Computed values

| crystal | space group | functional | E$_{form}$ [eV atom⁻¹] | observed |
|---|---|---|---|---|
| orthorhombic NiK$_{2}$Te$_{2}$ | Immm | r2SCAN+rVV10 | -0.78 | - |
| tetragonal SnTiMnO$_{6}$ | P4$_{2}$nm | r2SCAN+U | -2.33 | - |
| monoclinic ZrNi$_{2}$Te$_{3}$ | P2$_{1}$/m | r2SCAN+rVV10 | -0.59 | - |
| orthorhombic Fe$_{3}$Y$_{2}$B$_{6}$ | Cmmm | DFT (r2SCAN) | -0.47 | - |
| monoclinic YSe$_{2}$ | P2$_{1}$/c | DFT (r2SCAN) | -1.81 | - |
| monoclinic U$_{2}$CeTl$_{3}$Se$_{6}$ | C2/m | r2SCAN+rVV10 | -1.32 | - |
| orthorhombic CuRb$_{2}$ICl$_{3}$ | Aea2 | r2SCAN+U+rVV10 | -1.49 | - |
| tetragonal AgCuZr$_{6}$ | I4/mmm | DFT (r2SCAN) | -0.04 | - |
| PtAlO2 | P63/mmc | DFT (r2SCAN) | -2.20 | - |
| Y2Te | C2/m | r2SCAN+rVV10 | -1.03 | - |
| monoclinic PmLaK$_{2}$Te$_{4}$ | P2/m | r2SCAN+rVV10 | -1.71 | - |
| trigonal BaSi2 | P-3m1 | DFT (r2SCAN) | -0.42 | BaSi2 (Pnma): formation enthalpy -140 kJ/mol (powder, Knudsen effusion vapour pressures) |
| triclinic V$_{5}$S$_{8}$ | P$\bar{1}$ | DFT (r2SCAN) | -1.17 | - |
| Y3PdGa3Si2 | P-62m | DFT (r2SCAN) | -0.80 | - |
| CsPtTeO6 | P312 | DFT (r2SCAN) | -1.03 | - |
| rhombohedral LiGeBr$_{3}$ | R3c | r2SCAN+rVV10 | -1.02 | - |
| trigonal Al$_{6}$GaCu$_{10}$ | P$\bar{3}$1m | DFT (r2SCAN) | -0.14 | - |
| rhombohedral ScLi$_{3}$Se$_{3}$ | R$\bar{3}$ | DFT (r2SCAN) | -1.61 | - |
| KNaSnF6 | Pna21 | DFT (r2SCAN) | -2.97 | - |
| Fr2PdP | Amm2 | r2SCAN+rVV10 | -0.40 | - |
| triclinic C$_{3}$H$_{6}$LiO$_{7}$P | P$\bar{1}$ | r2SCAN+rVV10 | -1.23 | - |
| tetragonal Mg$_{4}$ScY$_{3}$ | P4/mmm | DFT (r2SCAN) | -0.09 | - |
| hexagonal Pt$_{3}$Fr$_{5}$N$_{3}$ | P$\bar{6}$2m | r2SCAN+rVV10 | -0.21 | - |
| monoclinic Pd$_{4}$Sr$_{5}$ | C2/m | DFT (r2SCAN) | -0.55 | - |